First-principles data

## CeOTe (space group F-43m)
DFT-LDA results
remark: doubtful
mean electronic dielectric constant ε∞: 17.45
isotropically averaged refractive index n(λ → ∞): 4.177

## cubic TiBaO3 (space group Pm-3m, #221)
GGA-PBE results
computed lowest direct band-gap energy E_dir: 1.902 eV
expt.: band gap 3.41 eV (thermal gap from high-temperature equilibrium conductivity (above 600 C), conductivity minimum vs PO2)

## Pt3CoSi8 (space group Cmmm, #65), under uniaxial strain of +3% in the [001] direction
TPSS results
density of states within about 0.4 eV of the Fermi energy: 0.203 states/eV per atom

## NbInN2Br2, 2D slab
GGA-PBEsol results
formation energy: -0.69 eV per atom

## TaSiC2 (space group P-4m2)
GGA-PBE results
elastic constant C13: 137.5 GPa
elastic constant C33: 326.4 GPa
elastic constant C44: 68.29 GPa
Voigt-Reuss-Hill Poisson ratio ν_VRH: 0.355
aggregate compressional wave velocity VP: 5.980 km s⁻¹
transverse acoustic velocity vT in polycrystalline form: 2.837 km s⁻¹

## SnCd2GeO6 (space group R3, #146)
GGA-PBE results
unit-cell parameter a: 5.464 Å
c-axis lattice parameter: 13.65 Å
mass per unit volume: 7.226 g cm⁻³
average nearest-neighbor distance: 2.010 Å
shortest bond length from Sn to its first coordination sphere: 2.073 Å
longest Sn bond length in the first coordination shell: 2.119 Å

## B6P (space group R-3m, #166)
GGA-PBE results
conduction-band effective mass: 0.38 m0

## Mg3Cd2O5 (space group I4/mmm)
LAK results
harmonic average of the effective mass of holes over crystal directions: 0.728 m0

## Bi2O2Se (space group I4/mmm, #139)
DFT-LDA results
computed VBM–CBM gap: 0.41 eV

## InYTe2Cl2, 2D slab
GGA-PBE results
remark: doubtful
valence band maximum below the vacuum level: 5.75 eV

## rock-salt YN (space group Fm-3m, #225), biaxially strained by +1.6% in the (001) plane
PET-OMat-S (machine-learned potential) results
average volume per atom: 15.1 A^3/atom
expt.: unstrained YN (Fm-3m): volume 14.65 Å³/atom (diffraction)

## Si4CGe3 (space group Amm2, #38)
GGA-PBEsol results
average volume per atom: 18.3 A^3/atom

## Cr2AlB2 (space group Cmmm)
r²SCAN results
density of states within about 0.2 eV of the Fermi energy: 0.496 states/eV per atom

## Ga2InP2Sb (space group P3m1)
PET-OMAD-S (machine-learned potential) results
remark: without LO-TO splitting
highest Γ-point phonon frequency: 346 cm-1

## MoW3Se6Te2 (space group P3m1, #156)
HSE results
computed lowest direct band-gap energy E_dir: 1.544 eV

## Cd2SeTe (space group P-4m2, #115)
DFT-LDA results
remark: without LO-TO splitting
highest Γ-point phonon frequency: 178 cm-1

## SnTiPb2O6 (space group P4mm, #99)
HSEsol results
computed VBM–CBM gap: 2.24 eV

## PtHfSi2 (space group Pmn21, #31), biaxially strained by -1.5% in the (100) plane
GGA-PBE results
longest Si bond length in the first coordination shell: 2.869 Å
out-of-plane strain normal to (100): 1.735 %

## Ga9In2YN12 (space group P1, #1), biaxially strained by +3% in the (010) plane
GGA-PBE results
computed VBM–CBM gap: 0.85 eV

## InAuMn2 (space group P4/mmm, #123)
GGA-PBE results
total magnetic moment per atom: 0.00 μB per atom

## NiSe (space group R3m)
WC results
density of states within about 0.2 eV of the Fermi energy: 0.522 states/eV per atom

## Cu5Ta (space group R-3c, #167)
MACE-MPA-0 (machine-learned potential) results
K0: 156 GPa

## rock-salt HfN (space group Fm-3m), -3% uniaxial strain along [001]
LAK results
lowest q = 0 optical phonon frequency ν_opt (minus sign if imaginary): 473.9 cm-1

## HfSTe, 2D slab, ε_biax = +1.2% in plane
PW91 results
density of states within about 0.2 eV of the Fermi energy: 0.181 states/eV per atom

## MoZrK2O6 (space group P4/mmm, #123)
GGA-PBEsol results
average volume per atom: 13.2 A^3/atom

## ScInO3 (space group P63/mmc, #194)
GGA-PBEsol results
average volume per atom: 12.7 A^3/atom

## Mn2LiNaO3 (space group P212121, #19)
PBE+U results
average volume per atom: 12.7 A^3/atom

## Al4Te2SeS (space group P3m1), at 4 GPa
PBE+D3(BJ) results
computed VBM–CBM gap: 0.56 eV

## SnZrBa2O6 (space group P4/mmm, #123)
GGA-PBEsol results
remark: doubtful
harmonic average of the effective mass of holes over crystal directions: 1.148 m0

## Ga4As3Sb (space group Cm)
GGA-PBEsol results
average volume per atom: 24.1 A^3/atom

## GaSe (space group P63/mmc, #194), relaxed from the NiAs structure type
PBE+D3(BJ) results
average volume per atom: 20.6 A^3/atom
expt.: GaSe (P-6m2): volume 24.14 Å³/atom (diffraction)

## Cd3SeTe2 (space group P3m1, #156)
GGA-PBEsol results
unit-cell parameter a: 4.496 Å
c-axis lattice parameter: 22.05 Å
mass per unit volume: 5.776 g cm⁻³
average nearest-neighbor distance: 2.732 Å